First-principles data

Compound, Symmetry, System, experiment, Functional, Remark, Result
SrSn2Se4, Fdd2, -, -, rev-vdW-DF2, it relaxed far from the starting structure, formation energy -0.85 eV atom⁻¹
LaAu2Ge2, I4/mmm, -, -, MS2, -, longitudinal velocity of sound 3.79 km/s; shear-wave speed 1.95 km/s; Debye temperature (ΘD) 236 K
Lu5In3, P6_3/mcm, -, -, r2SCAN, -, formation energy -0.46 eV atom⁻¹
chrysoberyl (beryllium aluminium oxide), -, -, "refractive index = 1.748 (chrysoberyl, natural mineral), size of the birefringence = 0.009 (chrysoberyl, single crystal, at 589 nm)", r²SCAN0, "of the electrons alone, at long wavelengths", refractive index n 1.69; birefringence 0.00467
α-Ti, P63/mmc, -, "a = 2.95, c = 4.68 Å (hcp (α), 293 K, X-ray diffraction)", vdW-DF-cx, -, lattice parameter a 2.903 Å; unit cell dimension c 4.595 Å
szomolnokite (FeSO4·H2O), -, -, -, revTPSS, -, calculated electronic band gap 1.11 eV
LaAgSb2, P4/nmm, -, "a = 4.394, c = 10.868 Å (tetragonal layered, single crystal, 240 K, single-crystal X-ray diffraction)", r2SCAN, -, unit cell dimension c 11.100 Å
Ba4Ru3O10, Cmce, -, "a = 5.759, b = 13.228, c = 13.034 Å (single crystal, 20 K, synchrotron single-crystal X-ray diffraction, on the paper's own axes)", LAK, -, lattice parameter a 5.890 Å; unit cell dimension b 13.347 Å; unit cell dimension c 13.340 Å
iron digermanide, I4/mcm, -, "a = 5.89, c = 4.936 Å (4.2 K, neutron powder diffraction)", PBE, -, lattice parameter a 5.917 Å; unit cell dimension c 4.940 Å
gamma-copper monoiodide, -, -, volume = 29.08 Å³/atom (diffraction), r²SCAN+D4, -, atomic volume 26.9 Å3/atom
titanium(III) oxide chloride, Pmmn, -, "a = 3.354 Å (295 K, powder X-ray Rietveld refinement, on the paper's own axes)", rev-vdW-DF2, -, lattice parameter a 3.237 Å; unit cell dimension b 3.997 Å; unit cell dimension c 7.508 Å
tetragonal barium molybdate(VI), -, -, "bulk modulus = 56 GPa (scheelite, high-pressure synchrotron powder X-ray diffraction)", r2SCAN, -, bulk elastic modulus 63 GPa
cubic Laves phase CePt2, -, -, -, BEEF-vdW, -, total magnetic moment per atom 0.34 μB/atom
B1 baria, -, structure relaxed at the r²SCAN level, formation enthalpy = -2.9 eV/atom (298 K), RPA, -, formation energy -2.81 eV atom⁻¹
InSb2Se4Br, C2/m, -, -, "HSE06, corrected for spin-orbit coupling", -, formation energy -0.46 eV atom⁻¹
cubic barium metastannate, -, structure relaxed at the r²SCAN level, "smallest direct gap = 3.57 eV (cubic perovskite, single crystal, 300 K, STEM-EELS)", "G0W0 from r²SCAN, plus r²SCAN's shift by spin-orbit coupling", -, calculated smallest valence-to-conduction band separation at the same k-point 3.38 eV